Calculated properties

Ti2Fe3Ge2 (R3m)
functional: DFT (PBEsol)
near-Fermi-level density of states (DOS, window half-width ≈ 0.4 eV): 0.885 states/eV per atom
spin polarization P close to the Fermi level: -46.69 %
highest spin magnetic moment among all atomic sites: 1.091 Bohr magnetons

SrCuGa2Al (I-4m2), Cd substituting for Ga, 1 in 10
functional: r2SCAN meta-GGA
near-Fermi-level density of states (DOS, window half-width ≈ 0.4 eV): 0.346 states/eV per atom

BaWN3(0 1 0) slab (C2/m), 7.7 Å thick
functional: DFT (PBEsol)
electron affinity (EA): 2.01 eV

γ-TiAl (P4/mmm)
functional: DFT-LDA
near-Fermi-level density of states (DOS, window half-width ≈ 0.4 eV): 0.895 states/eV per atom

Zr4NbN4(1 0 0) slab (I4/m), 3.5 Å thick
functional: DFT (PBEsol)
near-Fermi-level density of states (DOS, window half-width ≈ 0.2 eV): 0.851 states/eV per atom

RhZn(1 1 0) slab (Pm-3m), 14.7 Å thick
functional: BLYP
vacuum work function: 4.29 eV

Nb5Mo (P4/mmm), Mn_Nb defect (site 1 of 3), 1-in-20 replacement
functional: OFR2
remark: doubtful: it includes the strain energy of another functional's geometry
substitution energy E_sub: 0.04 eV

La2Zr2O5Te2 (I4/mmm), neutral O vacancy (2-fold site), 33-atom cell, from the pure elements
functional: DFT (PBEsol)
energy of formation: 6.56 eV

Nb4Ir4Ga2BiSb (I-4)
functional: HSE06 hybrid DFT
ρ_calc: 11.73 g/cm³
mean nearest-neighbor separation: 2.590 Å
unit-cell edge length a: 6.112 Å
c-axis length: 12.21 Å
average distance from Bi to its 4 nearest neighbors: 2.699 Å
average distance from Sb to its 4 nearest neighbors: 2.648 Å

Sc2S3(0 0 1) slab (Fddd), 16.4 Å thick
functional: PET-MAD-S 1.6 (machine-learned potential)
E_surf: 0.62 J m⁻²

Ca2Pb4Te3Se3 (Pmmm)
functional: r2SCAN meta-GGA
volume: 31.6 Å³/atom

Ti2CoNi2Si4 (P-3m1), neutral Ni vacancy, 36-atom cell, from the pure elements
functional: DFT (PBEsol)
energy of formation: 2.23 eV

BaRh3Ge2 (P6/mmm), Y substituting for Ba, 1 in 6
functional: optB88-vdW
near-Fermi-level density of states (DOS, window half-width ≈ 0.4 eV): 0.408 states/eV per atom

V4ZnC2S (P-6m2)
functional: r2SCAN meta-GGA
volume: 11.5 Å³/atom

FePt6Ni5 (Cmmm), neutral v_Pt defect (next to 2 Fe, 6 Ni and 4 Pt), supercell size: 36 atoms, reference: pure elements
functional: r²SCAN+rVV10
remark: doubtful: it includes the strain energy of another functional's geometry
energy of formation: 2.01 eV

RbSbTe2 (R3m), (11-20) surface, 4.4 Å film
functional: r2SCAN meta-GGA
ionization energy: 4.22 eV

ScCoPtGa (F-43m)
functional: mTASK
magnetic moment: 0.28 μB/atom

D023 ZrAl3 (I4/mmm), (100) surface, 8.0 Å film
functional: r2SCAN meta-GGA
remark: doubtful
near-Fermi-level density of states (DOS, window half-width ≈ 0.2 eV): 0.461 states/eV per atom

In8Ga8SiP11Sb4 (P3m1)
functional: r2SCAN meta-GGA
unit-cell edge length a: 8.178 Å
c-axis length: 13.86 Å

In3GaTeSe3 (Pmn2_1)
functional: DFT-LDA
calculated largest gap near E_F: 0.235 eV
calculated highest occupied to lowest unoccupied eigenvalue gap: 0.235 eV

Zr4Mn (I4/m)
functional: DFT (PBEsol)
incompressibility: 108 GPa

orthorhombic LaInO3 (Pnma)
functional: HSE06 hybrid DFT
volume: 14.0 Å³/atom
experiment: volume 13.97 Å³/atom (295 K, diffraction)

PdNi2InSb (P3m1), neutral In_Pd defect, supercell size: 30 atoms, reference: pure elements
functional: DFT (PBEsol)
remark: doubtful
energy of formation: 0.53 eV

Ta2Nb2CN3(11-20) slab (P-3m1), 6.1 Å thick
functional: HSE12
near-Fermi-level density of states (DOS, window half-width ≈ 0.2 eV): 0.229 states/eV per atom